First-principles data

Q: What does GW (G0W0 from PBE) give for perovskite KZnF₃ in #221 (+1% strain applied along the [001] axis)?
A: The calculated E_gap is 7.21 eV.

Task: estimate the WC result for Mo₃Ga in #223 (using the V₃Ga cell parameters).
Answer: density of states within about 0.2 eV of the Fermi energy 0.388 states/eV per atom

Task: estimate the DFT (PBEsol) result for CoCrO₄ in #62 ([001], [100] shear strain component = +1.5%).
Answer: largest local magnetic moment (spin contribution) 0.605 μ_B, E_strained − E_unstrained 0.391 meV atom⁻¹ and shear stress component 0.859 GPa

Task: estimate the MACE-MPA-0 (machine-learned potential) result for Ge₂ZrSnO₆ in #123.
Answer: lowest optical phonon frequency at Γ (imaginary shown as negative) -261.2 cm⁻¹

Q: What does DFT (PBE) give for Cs₅Cl₄I in #123?
A: The lattice constant a is 10.22 angstrom, the c is 4.410 angstrom, the density is 3.366 g/cm3 and the mean nearest-neighbour (NN) spacing is 3.570 angstrom.

Task: estimate the GFN1-xTB (tight binding) result for an atomically thin sheet of MoSSe (+3.6% uniaxial strain along the shortest lattice vector, other dimensions fixed).
Answer: E_strained − E_unstrained 9.585 meV atom⁻¹ and uniaxial stress (tension positive) 2.563 N/m

Task: estimate the GFN1-xTB (tight binding) result for zinc blende SiGe.
Answer: polycrystalline longitudinal elastic wave velocity v_l 5.969 km s⁻¹, polycrystalline transverse sound velocity 3.297 km s⁻¹ and θ_D^el 383.8 K

Q: What does DFT (PBE) give for BaMnSb₂ in #139?
A: The average volume per atom is 30.7 Å³/atom.
In experiments on it, the volume is 31.22 Å³/atom (diffraction).

Q: What does optB86b-vdW give for ilmenite-type LiAsO₃ in #148?
A: The m_e* is 0.54 m_0.

Task: estimate the rev-vdW-DF2 result for cubic double perovskite Ba₂YNbO₆ ((111) biaxial strain, ε = -1%).
Answer: average volume per atom 15.2 Å³/atom
As measured, unstrained Ba2YNbO6 (Fm-3m) has a volume of 14.99 Å³/atom (diffraction).

Q: What does HSE06@PBE give for 2H-SiC in P63mc (+2% biaxial strain in the (0001) plane, other dimensions held)?
A: The calculated E_gap is 3.35 eV.
Experiment gives unstrained SiC (2H, P63mc) a band gap of 3.2 eV.

Q: What does DFT (PBEsol) give for GeSi₃O₈ in #5 (at 12 gigapascals)?
A: The average volume per atom is 10.6 Å³/atom.

Q: What does DFT (PBEsol) give for GeSiCSn in #156 ((0001) biaxial strain, ε = -2%)?
A: The lattice constant a is 3.631 angstrom, the c is 6.213 angstrom, the density is 5.419 g/cm3, the mean nearest-neighbour (NN) spacing is 2.081 angstrom, the shortest Sn–neighbor distance in the first coordination shell is 2.220 angstrom and the first-shell Sn bond distance (max.) is 2.220 angstrom.

Q: What does PBE+D3 give for Cs₂CuInI₆ in #225 (at 4 gigapascals)?
A: The average volume per atom is 35.7 Å³/atom.

Task: estimate the DFT (PBEsol) result for WO₃ in #221.
Answer: incompressibility 250 GPa
Experiment gives WO3 (P21/c) a bulk modulus of 27 GPa.

Task: estimate the MS2 result for Ag₃SBr in #42 (remark: doubtful: it includes the strain energy of another functional's geometry).
Answer: formation enthalpy -0.08 eV per atom

Q: What does MS2 give for CsCl-type RbI?
A: The average volume per atom is 43.5 Å³/atom.
In experiments on RbI (Fm-3m), the volume is 49.21 Å³/atom (diffraction).

Task: estimate the SevenNet-0 (machine-learned potential) result for SnSb₂O₆ in #146 (R3 chemical order, 50% hetero-pairs).
Answer: average volume per atom 15.4 Å³/atom

Task: estimate the DFT (PBEsol) result for BaSr2Ti3O9 in P4/mmm.
Answer: calculated lowest direct bandgap 2.065 eV

Q: What does DFT (PBEsol) give for Cu₂NiSn in #38?
A: The lattice constant a is 4.252 angstrom, the lattice constant b is 5.430 angstrom, the c is 9.213 angstrom, the density is 9.507 g/cm3, the mean nearest-neighbour (NN) spacing is 2.564 angstrom and the shortest Sn–neighbor distance in the first coordination shell is 2.633 angstrom.

Task: estimate the DFT (r2SCAN) result for Ta₂NbWMo₂ in #35 ((100) biaxial strain, ε = +0.5%).
Answer: lattice constant a 3.207 angstrom, lattice constant b 4.645 angstrom, c 13.54 angstrom, density 13.68 g/cm3, mean nearest-neighbour (NN) spacing 2.763 angstrom and shortest Nb–neighbor distance in the first coordination shell 2.770 angstrom

Task: estimate the HSE06@PBE result for HfF2I2 in Cmmm (+0.8% uniaxial strain along [100]).
Answer: calculated E_gap 2.78 eV

Q: What does DFT (PBE) give for an atomically thin sheet of ZrSn₂S₆?
A: The valence band maximum below the vacuum level is 6.72 eV.

Q: What does DFT (PBE) give for HfSi2O6 in C2 (remark: doubtful: it includes the strain energy of another functional's geometry)?
A: The formation enthalpy is -2.86 eV per atom.